Simulation summary

La3NOS2 (C2/m)
functional: r2SCAN+D3(BJ)
electron band mass: 0.98 m₀

Mg5Zn4 (I4/mmm), (100) slab, 17.5 Å thin film
functional: HSE06
theoretical bandgap energy: 0.00 eV

PtNi2Cu5 (I4/mmm), (100) slab, 3.6 Å thin film
functional: PBEsol
mean nearest-neighbour distance: 2.418 angstrom
geometric slab thickness excluding atomic radii: 1.862 angstrom
shortest interatomic distance: 2.368 angstrom

HfFeB4 (Cmmm)
functional: r2SCAN
cell parameter a: 7.067 angstrom
cell parameter along the b axis: 9.022 angstrom
lattice parameter c: 3.220 angstrom

Pd9Cu2Bi (P4/mmm), neutral Bi-on-Cu antisite, 24-atom cell
functional: v2-sregTM
DOS within ~0.4 eV of EF: 0.775 states/eV per atom

Fe2Pt2Ni5, (100)-oriented slab, ~12 Å thick, indexed on the ordered crystal's axes, outermost Ni replaced by Pd
functional: PBEsol
mean nearest-neighbour distance: 2.479 angstrom
vertical distance between the top and bottom atoms: 10.52 angstrom
substituent–host NN distance in the slab: 2.478 angstrom

Sc4Ru3Pd (P4/mmm), neutral ruthenium-site vacancy (VRu) (site 3 of 3), 32-atom supercell
functional: PBEsol
DOS within ~0.4 eV of EF: 0.527 states/eV per atom

CaMgF4 (C2/c), (010) slab, 10.8 Å thin film
functional: HSE06
theoretical bandgap energy: 8.81 eV

Ba3Ru2O7 (I4/mmm), neutral barium-site vacancy (VBa) (9-fold site), 24-atom supercell
functional: HSE06
DOS within ~0.4 eV of EF: 0.145 states/eV per atom
spin polarization around the Fermi energy: -82.19 %
largest atomic spin magnetic moment: 1.629 Bohr magnetons

Ir3RhCo4Al8 (P4/mmm)
functional: BEEF-vdW
DOS within ~0.4 eV of EF: 0.347 states/eV per atom
spin polarization around the Fermi energy: 14.38 %
largest atomic spin magnetic moment: 0.464 Bohr magnetons
energy relative to the composition-weighted average of RhCoAl2 and IrCoAl2 in their P4/mmm forms: -4.974 meV/atom

BeZn7Te8 (Amm2), substitutional cadmium impurity at the zinc site (CdZn) (site 2 of 4), site fraction 1/14
functional: r2SCAN
cell parameter a: 8.619 angstrom
cell parameter along the b axis: 8.608 angstrom
lattice parameter c: 12.14 angstrom
average nearest-neighbor distance at the 4-coordinate dopant site: 2.801 angstrom
lattice volume change on a per-atom basis: 1.314 %

BaAg2BSe4 (I-42m), (100) surface, 10.2 Å film
functional: r2SCAN
surface formation energy: 0.42 J/m2

hexagonal Mg3BN3, substitutional palladium impurity at the magnesium site (PdMg) (3-fold site), site fraction 1/24
functional: r2SCAN+rVV10
net spin magnetization integrated over the cell: 2 Bohr magnetons
largest atomic spin magnetic moment: 0.869 Bohr magnetons

WMoS4 (Cm), substitutional selenium impurity at the sulfur site (SeS) (site 1 of 4), site fraction 1/24
functional: rVV10
theoretical largest energy gap near the Fermi level: 0.866 eV
theoretical E_gap (HOMO-LUMO): 0.866 eV
lab value: undoped WMoS4 (alloy, P63/mmc): band gap = 1.4 eV (photoluminescence at ambient conditions)

L12 AuCu3, substitutional gallium impurity at the copper site (GaCu), site fraction 1/24
functional: HSE06
energy of substitution: -0.32 eV

Mg2SnSiP4 (I-4)
functional: N12-SX
theoretical bandgap energy: 2.51 eV

Na4CdAs2 (R-3m), neutral sodium-site vacancy (VNa) (10-fold site), relative to the pure elements, supercell of 28 atoms
functional: PET-OMat-S (machine-learned potential)
formation energy E_f: 1.54 eV

Li2TlBiCl6 (R-3), substitutional magnesium impurity at the lithium site (MgLi), site fraction 1/6
functional: HSE06
theoretical largest energy gap near the Fermi level: 2.164 eV
theoretical E_gap (HOMO-LUMO): 1.908 eV
net spin magnetization integrated over the cell: 1 Bohr magnetons
largest atomic spin magnetic moment: 0.404 Bohr magnetons

HfZrGe2O8 (Pm), neutral oxygen-site vacancy (VO) (site 6 of 8), relative to the pure elements, supercell of 24 atoms
functional: HSE06
remark: doubtful: it includes the strain energy of another functional's geometry
formation energy E_f: 4.72 eV

Zr5Sn3 (P63/mcm), Cd substituting for Sn, 1 in 12
functional: LDA
DOS within ~0.4 eV of EF: 0.684 states/eV per atom

wurtzite BeO, substitutional rhodium impurity at the beryllium site (RhBe), site fraction 1/18
functional: PBEsol
net spin magnetization integrated over the cell: 3 Bohr magnetons

Cu3Nb2O8 (P-1), substitutional nitrogen impurity at the oxygen site (NO) (site 4 of 4), site fraction 1/16
functional: r2SCAN
remark: not the ground state
cell parameter a: 5.178 angstrom
cell parameter along the b axis: 5.458 angstrom
lattice parameter c: 6.071 angstrom
average nearest-neighbor distance at the 3-coordinate dopant site: 1.994 angstrom
lattice volume change on a per-atom basis: -0.231 %

TaWRu6 (P4/mmm), neutral tungsten on the ruthenium site (WRu) (next to 8 Ru, 2 Ta and 2 W), 32-atom supercell
functional: SG4
DOS within ~0.4 eV of EF: 1.013 states/eV per atom

TaWMo14 (P4/mmm), neutral Ta-on-Mo antisite (site 5 of 5), 32-atom cell, from the pure elements
functional: r2SCAN+SOC
remark: doubtful: it includes the strain energy of another functional's geometry
formation energy E_f: -0.43 eV

Li2Co3NbO8 (P63mc), Ni substituting for Co, 1 in 6
functional: PBEsol
cell parameter a: 5.692 angstrom
lattice parameter c: 9.286 angstrom
average nearest-neighbor distance at the 6-coordinate dopant site: 1.972 angstrom
lattice volume change on a per-atom basis: 0.770 %

GeSb4S7 (P21/m), substitutional lead impurity at the germanium site (PbGe), site fraction 1/4
functional: mBEEF
theoretical largest energy gap near the Fermi level: 1.254 eV
theoretical E_gap (HOMO-LUMO): 1.254 eV

Mg2MnSe3 (Imm2), (100) slab, 8.4 Å thin film
functional: LDA
remark: not the ground state
electron affinity χ: 4.42 eV

La2InGe2 (P4/mbm), substitutional lead impurity at the indium site (PbIn), site fraction 1/6
functional: N12
remark: doubtful: it includes the strain energy of another functional's geometry
energy of substitution: 0.10 eV

AlBiO4 (Cmmm), (100) slab, 13.0 Å thin film
functional: HISS+SOC
remark: doubtful: it includes the strain energy of another functional's geometry
surface formation energy: 2.25 J/m2

InBP2 (P3m1), substitutional cadmium impurity at the indium site (CdIn) (site 1 of 2), site fraction 1/8
functional: PBEsol
energy of substitution: -0.18 eV

Ru2Ir9Ni (P4/mmm)
functional: MS-PBEl
DOS within ~0.4 eV of EF: 0.954 states/eV per atom

Ag2CdGeS4 (Pna21), substitutional lead impurity at the germanium site (PbGe), site fraction 1/4
functional: HSE06
cell parameter a: 13.99 angstrom
cell parameter along the b axis: 8.176 angstrom
lattice parameter c: 6.684 angstrom
average nearest-neighbor distance at the 4-coordinate dopant site: 2.492 angstrom
lattice volume change on a per-atom basis: 2.348 %